First-principles data

Calculations on CoP in #62 with r2SCANh yield a Co spin moment of 0.36 Bohr magnetons.
Experimentally, VNdO4 (I41/amd) has a = 7.331, c = 6.436 Å (zircon, powder XRD Rietveld). Calculations on zircon-type VNdO<sub>4</sub> with revPBE+D3 yield a lattice constant a of 7.372 Å and a cell parameter along the c axis of 6.457 Å.
Calculations on β-AuTi<sub>3</sub> in #223 with revPBE yield a Ti spin moment of 0.00 Bohr magnetons.
In the lab, LaBr3 (P63/m) shows a volume of 30.98 Å³/atom (diffraction). Calculations on hexagonal LaBr3 in P63/m with MS2 yield a mean atomic volume of 31.4 Å^3/atom.
Calculations on D022 Ni<sub>3</sub>V with hybrid DFT (HSE06) yield a formation energy per atom of -0.11 eV atom⁻¹.
Calculations on VTbO<sub>4</sub> in #141 with DFT (PBEsol) yield a formation energy per atom of -3.10 eV atom⁻¹.
When GaPd2 (Pnma) is measured, the formation enthalpy is -193.2 kJ/mol (powder, direct synthesis calorimetry). With HSEsol, we obtain for GaPd<sub>2</sub> in #62 a formation energy per atom of -0.81 eV atom⁻¹.
In the lab, LiClO4 (Pnma) shows a = 8.645, b = 6.851, c = 4.825 Å (173 K, diffraction, on the paper's own axes). With optB86b-vdW, we obtain for LiClO<sub>4</sub> in #62 a lattice constant a of 8.695 Å, a b lattice parameter of 6.767 Å and a cell parameter along the c axis of 4.827 Å.
With BEEF-vdW, we obtain for InBa<sub>3</sub>S<sub>4</sub>Cl in #140 a formation energy per atom of -1.90 eV atom⁻¹.
In the lab, ZnSb (Pbca) shows a band gap of 0.51 eV (single crystal, 295 K, infrared absorption). With G0W0 from r2SCAN, we obtain for orthorhombic ZnSb in #61 (at the r²SCAN equilibrium geometry) a theoretical energy band gap of 0.57 eV.
With revPBE+D3, we obtain for Ru<sub>2</sub>USi<sub>2</sub> in #139 a formation energy per atom of -0.68 eV atom⁻¹.
In experiments on Cu2GeS3 (Cc), a = 5.3 Å (on the paper's own axes). Calculations on monoclinic Cu<sub>2</sub>GeS<sub>3</sub> with B3LYP yield a lattice constant a of 6.578 Å, a b lattice parameter of 11.520 Å, a cell parameter along the c axis of 6.571 Å and a β of 108.44 deg.
In the lab, Gd (P63/mmc) shows a volume of 33.05 Å³/atom (106 K, diffraction). Calculations on hcp Gd in #194 with r2SCAN+D4 yield a mean atomic volume of 33.5 Å^3/atom.
Calculations on Li<sub>6</sub>Rb<sub>5</sub>B<sub>11</sub>O<sub>22</sub> in #5 (at the r²SCAN equilibrium geometry) with r2SCAN0 yield a theoretical energy band gap of 7.12 eV.
Calculations on chalcopyrite MnGeP<sub>2</sub> with r2SCAN+rVV10 yield a Mn spin moment of 3.88 Bohr magnetons.
In the lab, InCsCl3 (I4/m) shows an optical gap of 2.9 eV (charge-ordered distorted double perovskite, 300 K, optical absorbance in diamond anvil cell). With RPBE, we obtain for InCsCl<sub>3</sub> in #87 a theoretical smallest valence-to-conduction band separation at the same k-point of 2.60 eV.
As measured, LiCl (Fm-3m) has a band gap of 9.5 eV (approximate, exciton absorption not clearly separated, optical absorption). Calculations on rock-salt LiCl in #225 with PBE0 yield a theoretical smallest valence-to-conduction band separation at the same k-point of 8.50 eV.
Calculations on Ta<sub>2</sub>K<sub>3</sub>AsS<sub>11</sub> in #9 with vdW-DF-cx yield a lattice constant a of 14.274 Å, a b lattice parameter of 12.407 Å, a cell parameter along the c axis of 9.409 Å and a β of 99.78 deg.
In the lab, Sn2P2S6 (Pc) shows a volume of 22.86 Å³/atom (diffraction). Calculations on ferroelectric Sn<sub>2</sub>P<sub>2</sub>S<sub>6</sub> with r2SCAN+rVV10 yield a mean atomic volume of 23.4 Å^3/atom.
Calculations on UO2 in Fm-3m with optB88-vdW yield a total magnetic moment per atom of 0.67 μB/atom.
In the lab, PbSrO3 (Pnma) shows a formation enthalpy of -949.4 kJ/mol (powder, 298.15 K, isoperibol solution calorimetry in 6M HCl). With vdW-DF3-opt2, we obtain for orthorhombic perovskite PbSrO<sub>3</sub> a formation energy per atom of -1.92 eV atom⁻¹.
Experiment gives Si3N4 (Fd-3m) a band gap of 5.05 eV (γ, spinel). With B3LYP, we obtain for γ-Si3N4 in Fd-3m a theoretical smallest valence-to-conduction band separation at the same k-point of 5.31 eV.
Experiment gives In2BP3O12 (P63/m) a = 8.17, c = 7.737 Å (293 K, diffraction). Calculations on In2BP3O12 in P63/m with r2SCAN0 yield a lattice constant a of 8.182 Å and a cell parameter along the c axis of 7.757 Å.
Measurements on La3S4 (I-43d) find a formation enthalpy of -401 kcal/mol, or -2.48 eV/atom (298 K). Calculations on Th3P4-type La<sub>3</sub>S<sub>4</sub> with revPBE yield a formation energy per atom of -2.09 eV atom⁻¹.
Calculations on L12 Al<sub>3</sub>Sc in #221 with optB88-vdW yield a C33 of 177 GPa, a C44 of 64.0 GPa and a C66 of 64.0 GPa.
Calculations on 1:2 ordered perovskite Ta<sub>2</sub>MgBa<sub>3</sub>O<sub>9</sub> with PBE0 yield a theoretical smallest valence-to-conduction band separation at the same k-point of 5.86 eV.
Calculations on InNaTe<sub>2</sub> in #140 with HSE06+D3 yield a theoretical energy band gap of 1.29 eV.
In experiments on BaBr2 (Pnma), a = 8.276, b = 4.956, c = 9.919 Å (quoted from Brackett et al., on the paper's own axes). With DFT (PBE), we obtain for orthorhombic BaBr<sub>2</sub> a lattice constant a of 8.364 Å, a b lattice parameter of 5.063 Å and a cell parameter along the c axis of 10.051 Å.
As measured, AgCd2GaS4 (Pmn21) has a = 8.139, b = 6.939, c = 6.601 Å (on the paper's own axes). Calculations on AgCd2GaS4 in Pmn21 with hybrid DFT (HSE06) yield a lattice constant a of 8.200 Å and a b lattice parameter of 6.954 Å.
Experiment gives Cr2FeS4 (Fd-3m) a saturation moment per atom of 0.227 μB (spinel). With DFT (PBE), we obtain for spinel Cr<sub>2</sub>FeS<sub>4</sub> a total magnetic moment per atom of 0.29 μB/atom.
Calculations on Au<sub>2</sub>Hf in #139 with r2SCAN+D3 yield a mean atomic volume of 18.1 Å^3/atom.
Experimentally, Pt3Co (Pm-3m) has a volume of 14.06 Å³/atom (diffraction). With PBE0, we obtain for L12-ordered Pt<sub>3</sub>Co a mean atomic volume of 14.7 Å^3/atom.